ordered Ti₀.₅Zr₀.₅S₂ (space group P3m1, no. 156), uniaxially strained by +1.5% along [11-20], zero transverse strain
functional: WC
remark: doubtful: the gap is so narrow that the bands may be inverted
conduction-band effective mass: 1.00 m0

ordered InTe₀.₂₅Se₀.₂₅S₀.₅ (space group P3m1, no. 156), P3m1-type order, 12% pairs of dissimilar atoms
functional: PBE+D3(BJ)
energy relative to the P3m1 ordering with 25% unlike pairs: -0.709 meV per atom

L10 FeNi (space group P4/mmm, no. 123), -1.5% (100) biaxial strain
functional: SevenNet-l3i5 (machine-learned potential)
lowest optical-branch frequency at the BZ center (negative for an imaginary mode): 195.2 cm⁻¹

CuCo (space group P-6m2, no. 187), +1.5% (10-10) biaxial strain
functional: DFT-r2SCAN
electronic DOS in a window of about ±0.2 eV centered on the Fermi energy: 0.517 states/eV per atom
mean Fermi speed: 5.348 10⁵ m/s
spin polarisation in the vicinity of the Fermi level: -45.34 %
largest local spin magnetic moment μ_spin: 1.877 μ_B

CuAl (space group R-3m, no. 166)
functional: DFT (LDA)
volume: 12.9 Å³/atom
experiment: CuAl (C2/m): volume = 14.03 Å³/atom (diffraction)

ordered InSe₀.₅S₀.₅ (space group P3m1, no. 156)
functional: PBE+D3(BJ)
volume: 27.6 Å³/atom

ordered Ba₀.₅Sr₀.₅ZrO₃ (space group P4/mmm, no. 123), +1.5% biaxial (001) strain at constant perpendicular cell length
functional: DFT-PBE
remark: doubtful
directional harmonic mean hole mass ⟨1/mh*⟩⁻¹: 1.253 m0

MoWNb (space group P3m1, no. 156), -3% biaxial (0001) strain at constant perpendicular cell length
functional: SCAN
remark: doubtful: the average over energy may be far from the value at the Fermi level itself, and can even change the other way
electronic DOS in a window of about ±0.2 eV centered on the Fermi energy: 0.446 states/eV per atom

IrWNb₂O₈ (space group Cmm2, no. 35)
functional: TPSS
remark: doubtful
electronic DOS in a window of about ±0.4 eV centered on the Fermi energy: 0.326 states/eV per atom

ordered Al₀.₅Ga₀.₅P₀.₇₅As₀.₂₅ (space group Pm, no. 6), under an applied pressure of 1.5 GPa
functional: DFT-PBEsol
longest Ga–X distance (X = first-shell neighbor): 2.431 Å
volumetric strain: -1.748 %

CdBr2 (space group P-3m1)
functional: SevenNet-l3i5+D3(BJ) (machine-learned potential)
heat of formation: -1.07 eV atom⁻¹
experiment: CdBr2 (C19, R-3m): formation enthalpy = -1.086 eV/atom (298 K)

ZrLi₄O₄ (space group Cmcm, no. 63)
functional: MACE-MPA-0 (machine-learned potential)
volume: 11.2 Å³/atom

Ni₂Pd₃CoSi₃ (space group I-4m2, no. 119)
functional: DFT-r2SCAN
electronic DOS in a window of about ±0.2 eV centered on the Fermi energy: 0.620 states/eV per atom

Fe₂InAgTe₄ (space group I-42m, no. 121), +1.5% biaxial (001) strain at constant perpendicular cell length
functional: MACE-MPA-0 (machine-learned potential)
strain-induced change in total energy: 3.949 meV per atom
average in-plane stress (tensile positive): 1.314 GPa

Sr2BiFeO6 (space group Fm-3m)
functional: DFT-PBEsol
remark: not the ground state; doubtful
vL (polycrystal): 5.037 km/s
isotropic aggregate VS: 2.114 km/s
Debye temperature from elastic constants: 300.2 K

BiSbTe₃ (space group R3m, no. 160)
functional: PBE+D3(BJ)
volume: 32.5 Å³/atom

InSe, isolated sheet, uniaxial strain εxx = +4%, x ∥ shortest lattice vector
functional: DFT-PBEsol
directional harmonic mean hole mass ⟨1/mh*⟩⁻¹: 0.689 m0
strain-induced change in total energy: 6.796 meV per atom
uniaxial stress (tension positive): 1.072 N/m

Pb2ZrSnO6 (space group Amm2)
functional: MS2
remark: doubtful: it includes the strain energy of another functional's geometry
heat of formation: -2.13 eV atom⁻¹

WTaSe₄ (space group P-6m2, no. 187)
functional: PBE+D3(BJ)
volume: 20.5 Å³/atom

rock-salt AgCl
functional: DFT-PBE
volume: 22.2 Å³/atom
experiment: volume = 21.33 Å³/atom (diffraction)

MoC (space group P3m1, no. 156), -1.5% (0001) biaxial strain
functional: DFT (LDA)
theoretical bandgap energy: 0.00 eV
experiment: unstrained MoC (NaCl type, Fm-3m): band gap = 0 eV (a metal, no gap)

NbTi3O8 (space group C222), +1% biaxial strain in the (001) plane, other dimensions held
functional: MACE-MPA-0 (machine-learned potential)
strain-induced change in total energy: 2.267 meV per atom
average in-plane stress (tensile positive): 2.907 GPa

WTe₂, isolated sheet
functional: DFT (LDA)
valence band maximum below the vacuum level: 4.80 eV

Ni₇PtCo₂Fe₂ (space group Pmm2, no. 25), +1.5% (001) biaxial strain
functional: DFT-PBE
unit-cell edge length a: 3.624 Å
b: 3.681 Å
length of lattice vector c: 10.43 Å
crystallographic density Dx: 9.977 g/cm^3
mean nearest-neighbor separation: 2.490 Å
minimum first-shell coordination distance d_min of Co: 2.465 Å